Compound & Symmetry & Case & expt. & Method & Volume [Å³/atom] \\
\hline
Ga1 Mg3 & No. 139 & - & - & LDA & 19.4 \\
Al1 As1 Ga4 Sb4 & No. 160 & - & - & GGA-PBEsol & 27.5 \\
LaFe2Ge2 & I4/mmm & +1.6% uniaxial strain along [100] & - & MACE-MPA-0 (machine-learned potential) & 17.9 \\
vanadium phosphide & No. 109 & - & VP (P63/mmc): volume = 13.62 Å³/atom (diffraction) & r²SCAN & 13.2 \\
FePd3 & R-3m & - & - & HISS & 14.5 \\
C1 Mo3 N3 Ti1 & No. 221 & - & - & LAK & 10.3 \\
Ag2 S1 Se2 Te1 Y2 & No. 8 & - & - & GGA-PBEsol & 24.0 \\
In1 Lu1 Se2 & No. 8 & - & - & r2SCAN+SOC & 27.5 \\
F2 H4 K1 Na5 & No. 8 & - & - & LDA & 13.2 \\
In2SiGeO6 & P31m & - & - & MACE-MPA-0 (machine-learned potential) & 14.7 \\
Zn4STe3 & Pmm2 & - & - & MS0 & 25.9 \\
Cu3Au-type Ni$_3$Sn & - & +1.6% uniaxial strain along [001] & unstrained Ni3Sn (Pm-3m): volume = 13.03 Å³/atom (diffraction) & GGA-PBEsol & 12.5 \\